Calculated properties

We ran AM05 on YPSe [P21/m] and found that its computed band gap is 0.00 eV. We ran hybrid DFT (HSE06) on ScPtGaAl [Cmc2_1, no. 36] and found that its computed band gap is 0.00 eV. Experimentally, bulk AgSbS2 (miargyrite, monoclinic, Cc) has a band gap of 1.72 eV (powder, diffuse reflectance spectroscopy). When the AgSbS2(1 0 0) surface [Pnma, no. 62] (12.3-Å-thick slab) is calculated with HSEsol+SOC, the computed band gap is 1.25 eV. We ran BLYP on the AuCu5Sn6(11-20) surface [P-31m, no. 162] (3.6-Å-thick slab) and found that its computed band gap is 0.00 eV. We ran SCAN on In5GaAs2Sb4 [Cm, no. 8] and found that its computed band gap is 0.00 eV. When a nanosheet of In5GaTeSe5 [Cm, no. 8] (2-layer) is calculated with HISS, the computed band gap is 2.04 eV. We ran DFT (PBEsol) on the L12 Mn3Sb(1 1 1) surface (8.7-Å-thick slab) and found that its computed band gap is 0.00 eV. We ran HISS on a thin (001)-oriented layer of CsHg2GaSe4 (thickness ≈ 9 Å, indices referred to the ordered cell) and found that its computed band gap is 2.99 eV. When the (010) surface of Mo2N3 [Cm] (8.5 Å film) is calculated with HISS, the computed band gap is 0.50 eV. When Cu2HgGeSe3Te [Amm2, no. 38] is calculated with BEEF-vdW, the computed band gap is 0.00 eV. When the HfTaCN(11-20) surface [R-3m, no. 166] (4.8-Å-thick slab) is calculated with hybrid DFT (HSE06), the computed band gap is 0.00 eV. We ran hybrid DFT (HSE06) on Li5Y3 [Amm2, no. 38] (remark: doubtful) and found that its computed band gap is 0.00 eV. We ran rev-vdW-DF2 on MnIr4 [I4/m, no. 87] (remark: not the ground state) and found that its computed band gap is 0.00 eV. When Cs3Rb2AuBi2 [R-3m, no. 166] is calculated with hybrid DFT (HSE06), the computed band gap is 0.93 eV. We ran DFT (PBEsol) on the (110) surface of Ti2InAl [P4/mmm] (6.1 Å film) and found that its computed band gap is 0.00 eV. When Ta2CrFe2Ru [C2/m] is calculated with DFT (LDA), the computed band gap is 0.00 eV.